WC gives rhombohedral PSc2Se [R-3m, no. 166] a theoretical band gap of 0.00 eV.

LDA predicts that rhombohedral GePt2SiTi2 [R3m, no. 160] ((0001) biaxial strain, ε = -2%) has a theoretical band gap of 0.76 eV.

GLLB-SC gives tetragonal phosphonium bromide [P4/nmm, no. 129] (shear strain of +1.5% between the [100] and [001] directions) a theoretical band gap of 7.20 eV.

HSE12s predicts that orthorhombic Ni2PdO4 (nickel palladium oxide) [Cmmm, no. 65] (remark: not the ground state) has a theoretical band gap of 3.07 eV.

LDA predicts that cubic Ti4Ir3RhSb4 (titanium iridium rhodium antimonide) [P-43m, no. 215] has a theoretical band gap of 0.76 eV.

PBEsol predicts that trigonal S2TeZn3 [P3m1, no. 156] ((0001) biaxial strain, ε = -1%) has a theoretical band gap of 0.16 eV.

DD-PBE0 gives IrSF [P3m1] (at 6 GPa) a theoretical band gap of 1.77 eV.

WC gives rhombohedral strontium hexafluorotitanate [R-3m, no. 166] ((0001) plane strained biaxially by -2.25%, remaining dimensions unchanged) a theoretical band gap of 4.36 eV.

HSE06 gives hexagonal Cd3AlB8 (cadmium aluminum boride) [P6/mmm, no. 191] a theoretical band gap of 0.00 eV.

r²SCANh predicts that ScAl4N5 [I-4m2] (-2.25% uniaxial strain along [100], other dimensions held) has a theoretical band gap of 3.70 eV. When Sc0.20Al0.80N (wurtzite, P63mc) is measured, the band gap is 5.4 eV (film, optical absorption).

GW (G0W0 from r²SCAN) predicts that orthorhombic Ge2O8TiZr [Immm, no. 71] has a theoretical band gap of 3.26 eV.

vdW-DF-cx predicts that K2YO6Br [Fm-3m] (remark: doubtful: the gap is so narrow that the bands may be crossed or inverted) has a theoretical band gap of 0.09 eV.

HISS gives monoclinic Mo3S4SeTe [Cm, no. 8] (at a pressure of 4 GPa) a theoretical band gap of 1.16 eV.

HISS gives rhombohedral AuSTeY [R-3m, no. 166] a theoretical band gap of 0.82 eV.

HSE06 predicts that rhombohedral InBiS2 (indium bismuth sulfide) [R3m, no. 160] has a theoretical band gap of 1.23 eV.

r²SCAN+rVV10 predicts that triclinic NOSe2 [P-1, no. 2] (at a pressure of 2 GPa) has a theoretical band gap of 0.77 eV.

HSE06 predicts that rhombohedral Bi2CrAlO6 (bismuth chromium aluminum oxide) [R3, no. 146] has a theoretical band gap of 3.56 eV.

HISS gives CuAgS4O10 [P-1] (on the lattice of CuAgSe4O10) a theoretical band gap of 1.61 eV.

WC predicts that CaB2HfO6 [R-3c] (-3.6% biaxial strain in the (0001) plane) has a theoretical band gap of 5.00 eV.

r²SCAN0 predicts that rhombohedral SeTe2 [R3m, no. 160] ((0001) biaxial strain, ε = -2%) has a theoretical band gap of 1.38 eV.

WC predicts that GaAl3Sb3As [Pmm2] has a theoretical band gap of 0.47 eV.

vdW-DF3-opt1 gives hexagonal niobium disulfide [P6_3/mmc, no. 194] a theoretical band gap of 0.00 eV. Experiment gives NbS2 (phase not stated) a band gap of 0 eV (a metal, no gap).

HSE06+D3(BJ) gives orthorhombic copper germanate [Pmma, no. 51] (remark: not the ground state) a theoretical band gap of 3.42 eV. Experiment gives it a band gap of 3.5 eV (orthorhombic chain germanate, optical absorption).

r²SCAN+D3(BJ) gives orthorhombic Al4AsP3 [Amm2, no. 38] ((010) biaxial strain, ε = -4.5%) a theoretical band gap of 0.89 eV.